DFT results

At the HSE06@PBE level, hexagonal magnesium zinc oxide (MgZnO2) (P-6m2, no. 187) (under uniaxial strain of +2% in the [1-100] direction) shows a calculated band gap of 3.0 eV. Experiment gives Mg0.5Zn0.5O (alloy) a band gap of 4.5 eV (film, metastable solid solution). At the PET-OMat-S (machine-learned potential) level, trigonal SrAs2O6 (P-31m, no. 162) shows a lowest optical phonon at the zone centre (negative if imaginary) of 115.4 cm⁻¹, a mean lattice thermal conductivity at 300 K of 10.39 W/(m K), a lattice thermal conductivity across the c axis at 300 K of 12.67 W/(m K), a lattice thermal conductivity along the c axis at 300 K of 5.818 W/(m K) and a mean lattice thermal conductivity at 300 K with a single isotope of each element of 10.42 W/(m K). According to DFT (PBEsol), rhombohedral titanium molybdenum carbide (TiMoC) (R3m, no. 160) has a formation energy of -0.5 eV per atom. At the DFT (r2SCAN) level, AlB2-type ScB2 (P6/mmm) (at 3 GPa) shows a resistivity times mean free path, ρλ (in the basal plane) of 9.812 10⁻¹⁶ Ω m² and a resistivity times mean free path, ρλ (along c) of 11.92 10⁻¹⁶ Ω m². According to PET-OMAD-S (machine-learned potential), Heusler HfNi2Al has a bulk modulus of 159 GPa. At the DFT (r2SCAN) level, InSb-I shows a volume of 35 Å³ per atom. Measurements on it find a volume of 33.85 Å³/atom (diffraction). According to DFT (r2SCAN), YAgSn (P63mc) has a formation energy of -0.7 eV per atom. According to DFT (LDA), rhombohedral B6P (R-3m, no. 166) has a calculated smallest direct gap of 2.472 eV. At the DFT (PBEsol) level, B2 ZrRu (Pm-3m) shows a bulk modulus of 200 GPa. According to DFT (r2SCAN), WC-type MoP (pressure: 4 GPa) has a phonon-limited resistivity at 300 K of 10 μΩ cm. According to DFT (r2SCAN), tetragonal Ge3Si (P-4m2, no. 115) (under uniaxial strain of +3% in the [001] direction) has a volume of 22 Å³ per atom. At the DFT (LDA) level, zinc-blende BP (F-43m) shows a hole mass (harmonic mean over directions) of 0.284 m_e.